Calculated properties

* YPt2Sn [P63/mmc]: r2SCAN atomic volume 20.2 Å3/atom
* Hf2SiAs3 [P-4m2]: r2SCAN atomic volume 18.1 Å3/atom
* Zr2CS [R-3m]: r2SCAN atomic volume 15.6 Å3/atom; vs lab value: Zr2CS (P63/mmc): volume = 15.12 Å³/atom (diffraction)
* LiMgPt [P-6m2]: r2SCAN atomic volume 14.7 Å3/atom
* Na2(NO3)(OH) [P1]: r2SCAN+rVV10 atomic volume 12.4 Å3/atom
* YZnSbTe [R3m]: r2SCAN+rVV10 atomic volume 29.7 Å3/atom
* PdRuAs2Se2 [P21/c]: r2SCAN+rVV10 atomic volume 17.9 Å3/atom
* ErInTe2 [R-3m]: r2SCAN atomic volume 33.5 Å3/atom
* CdPbBi2 [R-3m]: r2SCAN+rVV10 atomic volume 30.7 Å3/atom
* LaAcO2Te [I4mm]: r2SCAN atomic volume 23.6 Å3/atom
* Na4HgP2 [R-3m]: optB86b-vdW atomic volume 26.1 Å3/atom; vs lab value: volume = 26.32 Å³/atom (diffraction)
* V3RhH [Pm-3m]: r2SCAN+rVV10 atomic volume 11.1 Å3/atom
* Sc3TcAg2 [P4/mmm]: r2SCAN atomic volume 18.9 Å3/atom
* ZnSnPo2 [P3m1]: r2SCAN+rVV10 atomic volume 33.6 Å3/atom
* NaCuAs [P4/nmm]: PBE atomic volume 19.1 Å3/atom
* Cs2TaSbO6 [P21/m]: r2SCAN atomic volume 20.3 Å3/atom
* CsBrCl4 [I4/mcm]: r2SCAN+rVV10 atomic volume 35.0 Å3/atom
* ThAl2 [P63/mmc]: r2SCAN atomic volume 21.6 Å3/atom; vs lab value: ThAl2 (P6/mmm): volume = 23.13 Å³/atom (diffraction)
* KB5C [Pnma]: r2SCAN+rVV10 atomic volume 9.9 Å3/atom
* MoO3·2H2O [P21]: r2SCAN+rVV10 atomic volume 9.3 Å3/atom
* SnP2S6 [C2]: r2SCAN+rVV10 atomic volume 24.2 Å3/atom
* K3NbWO7 [Cmc21]: r2SCAN+rVV10 atomic volume 14.0 Å3/atom
* MgHf4C3 [R-3m]: r2SCAN atomic volume 15.3 Å3/atom
* platinum digermanide [Pa-3]: PBE atomic volume 19.1 Å3/atom; vs lab value: PtGe2 (Pnnm): volume = 17.39 Å³/atom (diffraction)